Calculated properties

K5PtAuO2 (space group P4/mmm, tetragonal) | MACE-MPA-0 (machine-learned potential) | formation energy per atom: -0.84 eV per atom
C26H12Se8 (space group P-1, triclinic), with the lattice vectors of C26H12S8 | r2SCAN+D3(BJ) (remark: doubtful) | reciprocal of the direction-averaged inverse hole effective mass: 0.822 m_0
Nb3Mo3GaGe (space group R3, rhombohedral) | PBEsol | B_0: 218 GPa
LuNi2 Laves phase (space group Fd-3m, cubic), with the lattice vectors of PuNi2 | r2SCAN | largest atomic spin magnetic moment: 0.000 μ_B | Voigt-Reuss-Hill Poisson ratio ν_VRH: 0.314 | longitudinal sound velocity v_l (polycrystalline): 4.175 km/s | S-wave velocity of the polycrystalline material: 2.175 km/s | Debye temperature derived from elastic moduli: 294.8 K [experiment: unstrained LuNi2 (F-43m): Debye temperature = 278 K (polycrystal, calorimetric, Cp/T against T² below 4 K)]
HfMnIr2 (space group Fm-3m, cubic) | PBEsol | average volume per atom: 15.5 Å3/atom
Al4ZrTi2O12 (space group R-3), -1.5% uniaxial strain along [11-20] | PET-OMat-S (machine-learned potential) | E_strain: 1.980 meV per atom | σ (uniaxial, tension positive): -4.177 GPa
NaLiZnS2 (space group P3m1, trigonal), (0001) in-plane biaxial strain of -0.75% | r2SCAN | conduction-band effective mass: 0.24 m_0
Ba2CuSi2O7 (space group P-421m, tetragonal), at 4 GPa | r2SCAN+rVV10 | average volume per atom: 14.5 Å3/atom [experiment: Ba2CuSi2O7 (P-421m) at ambient pressure: volume = 15.19 Å³/atom (diffraction)]
HfZr2Mg3 (space group I4/mmm) | PET-OMAD-S (machine-learned potential) | C44: 68.22 GPa | Voigt-Reuss-Hill Poisson ratio ν_VRH: 0.310 | longitudinal sound velocity v_l (polycrystalline): 4.412 km/s | S-wave velocity of the polycrystalline material: 2.313 km/s | Debye temperature derived from elastic moduli: 279.5 K
MnCo2Tl3 (space group P4/mmm, tetragonal) | PBEsol (remark: without LO-TO splitting) | highest optical phonon frequency at Γ: 172 1/cm
La4SbS7 (space group P-4m2, tetragonal), with the lattice vectors of La4AsS7 | HSE06 | theoretical bandgap: 0.00 eV
TaCoNi2 (space group Pmmn, orthorhombic) | r2SCAN | formation energy per atom: -0.23 eV per atom
Ba2Sr2SnGeS8 (space group Pm, monoclinic) | r2SCAN | average volume per atom: 27.8 Å3/atom
Mg2CdSn3O6 (space group Cm) | rev-vdW-DF2 | conduction-band effective mass: 0.30 m_0
Tl6WO12 (space group R-3, rhombohedral) | r2SCAN | average volume per atom: 13.7 Å3/atom
HfZrCoSi2 (space group I-4m2, tetragonal) | r2SCAN | formation energy per atom: -0.48 eV per atom